Calculated properties

| Formula | Space group | System | observed | Method | Calculated energy band gap [eV] |
|---|---|---|---|---|---|
| CaPbCdO2Cl2 | Cm | - | - | HSE06 | 4.04 |
| NbFePtPd | I-4m2 | on the lattice of VFePtPd | - | PBEsol | 0.00 |
| CsYHgF6 | P312 | +1% uniaxial strain along [0001] | - | HSE06 | 5.43 |
| MgPb3Se3Te | R3m | - | - | HSE06 | 1.70 |
| zinc pyrophosphate (Zn2P2O7) | C2/c | - | - | HSE06 | 5.96 |
| CaAuAl6 | P4/mmm | - | - | vdW-DF-cx | 0.00 |
| Zr2CuAl2 | P4/mbm | on the lattice of Zr2AuAl2 | - | HISS | 0.00 |
| B2AsSb | P-4m2 | +3% shear strain between [100] and [001] | - | GLLB-SC | 1.13 |
| alpha-bismuth triborate | C2 | - | band gap 4.55 eV (single crystal) | PBE0 | 5.99 |
| ScRuCoP2 | I-4m2 | - | - | HISS+SOC | 0.00 |
| Zr2TaSe4Te2 | C2/m | - | - | rVV10 | 0.00 |
| ordered Zr1.5Ti0.5BiAs | P3m1 | - | - | r2SCAN+SOC | 0.00 |
| HfRhPt | P63/mmc | - | - | revTPSS | 0.00 |
| KNaMgSiS4 | I222 | - | - | DD-r2SCANH | 5.56 |
| Ga3P2As | P3m1 | -0.75% biaxial strain in the (0001) plane | - | PBE0@PBE | 2.63 |
| GaAlInB2N5 | Cm | -0.8% biaxial strain in the (001) plane | - | GW (G0W0@r2SCAN) | 3.25 |
| PbSnSSe | R3m | - | - | r2SCANh | 0.40 |
| ordered In0.5Ga0.5S0.25Se0.75 | Pm | -3% biaxial strain in the (001) plane | - | HSE06+D3(BJ) | 1.91 |
| Si3GeSn2 | I-4m2 | +1% biaxial strain in the (001) plane | - | HSE06 | 0.75 |
| PdCu4 | I4/m | +2.25% uniaxial strain along [001], other dimensions held | - | HSE12s | 0.00 |
| KInP2S6 | Imm2 | - | - | r²SCAN | 1.70 |
| Zn6TiO8 | Fm-3m | +1.5% uniaxial strain along [111] | - | PBEsol | 1.38 |
| CoCu | Pm-3m | - | - | PBEsol+DMFT | 0.00 |
| ordered AlP0.4As0.4Sb0.2 | R3m | at 3 GPa | - | PBE0 | 1.45 |